At the r2SCAN level, MnSi in Pm-3m, No. 221 shows a cell volume per atom of 10.6 Å^3/atom. When MnSi (P213) is measured, the volume is 11.82 Å³/atom (diffraction).

According to EAM (force field), Cu7Ni2 in Immm, No. 71 has a cell volume per atom of 11.6 Å^3/atom.

At the HSE06 level, LuMg2La in Fm-3m (remark: doubtful: it includes the strain energy of another functional's geometry) shows an E_form of -0.14 eV/atom.

According to r2SCAN, ordered SnS0.25Se0.5Te0.25 in P2/m, No. 10 (at p = 1.5 GPa) has a unit-cell parameter a of 7.338 Å, a b-axis length of 4.251 Å, a cell parameter along the c axis of 7.359 Å, a mass density of 6.083 g cm⁻³, an average nearest-neighbor distance of 2.968 Å and an avg. NN distance at the Sn site (6 neighbors) of 3.003 Å.

According to r²SCAN+D3(BJ), Ca2Ge3InIr4 in P-4m2, No. 115 has a calculated Eg of 0.00 eV.

At the r2SCAN level, ordered Cd0.5Zn0.5Se0.5Te0.5 in R3m, No. 160 shows a unit-cell parameter a of 4.305 Å, a cell parameter along the c axis of 21.49 Å, a mass density of 5.553 g cm⁻³ and an average nearest-neighbor distance of 2.606 Å.

According to N12, GaLi2MnSe4 in P2/m, No. 10 (alternating spin-up and spin-down (010) planes) has an electronic density of states near the Fermi level (within about 0.4 eV) of 0.446 states/eV per atom and a largest atomic spin magnetic moment of 3.052 μB.

At the LDA level, full-Heusler Co2GeMn ((001) in-plane biaxial strain of +3%) shows an element-resolved orbital moment for the most magnetic element of 0.018 μB, an elastic strain energy of 16.85 meV/atom and a direction-averaged in-plane stress σip (positive for tension) of 8.098 GPa.

According to PBEsol, BaLiP in P6_3/mmc, No. 194 has an E_form of -0.95 eV/atom.

At the PBEsol level, Cd2Hg3S6Zn in P3m1, No. 156 shows a C44 of 15.17 GPa, a ν (Hill average) of 0.371, a polycrystalline longitudinal sound velocity of 3.714 km/s, a S-wave velocity of the polycrystalline material of 1.682 km/s and a θD^el of 195.2 K.

At the LDA level, NbPd2 in Immm, No. 71 (at p = 12 GPa) shows an electronic density of states near the Fermi level (within about 0.2 eV) of 0.586 states/eV per atom and an avg. Fermi velocity vF of 5.809 10⁵ m/s.

At the r2SCAN level, Pd7Ta6 in R-3m, No. 166 shows an electronic density of states near the Fermi level (within about 0.4 eV) of 0.922 states/eV per atom, a Hill shear modulus of 76.06 GPa, an isotropic Young's modulus in the Voigt–Reuss–Hill (VRH) scheme of 204.8 GPa, a C11 of 364.9 GPa, a C12 of 166.4 GPa and a C13 of 139.8 GPa.

According to PBEsol0, 4H-Ge (+3% shear, axes [0001] and [11-20]) has a calculated Eg of 0.98 eV.

According to PET-OMAD-S (machine-learned potential), Bi2Pb7 in P-31m, No. 162 ((0001) in-plane biaxial strain of -1.6%) has a cell volume per atom of 29.6 Å^3/atom.

At the r2SCAN level, CuLaO3 in Pm-3m, No. 221 (at p = 4 GPa) shows a cell volume per atom of 11.1 Å^3/atom. Experiment gives CuLaO3 (P4/mmm) at ambient pressure a volume of 11.59 Å³/atom (diffraction).

At the PBEsol level, Mg7PbS6Se2 in P3m1, No. 156 shows an E_form of -1.21 eV/atom.